Computed values

BaCoF4 in Cmc21
functional: r²SCAN+U
bulk elastic modulus: 61 GPa

BiSnTe3 in R-3
functional: r²SCAN+rVV10
bulk elastic modulus: 24 GPa

Zr2Ti6CrMn6Fe9 in R-3m
functional: r²SCAN
bulk elastic modulus: 113 GPa

triphosphorus pentanitride in Pna21
functional: r²SCAN
bulk elastic modulus: 90 GPa
measured: P3N5 (Imm2): bulk modulus 116 GPa (powder, synchrotron XRD in a diamond anvil cell to 32.6 GPa)

Ti6Cr6SnGe5 in P-6
functional: r²SCAN
bulk elastic modulus: 114 GPa

LiNiOF in Pmc21
functional: r²SCAN+U
bulk elastic modulus: 94 GPa

Ca2Nd2Sn2O in I4/mmm
functional: GGA-PBEsol
bulk elastic modulus: 56 GPa

manganese arsenide in P63/mmc
functional: r²SCAN
bulk elastic modulus: 76 GPa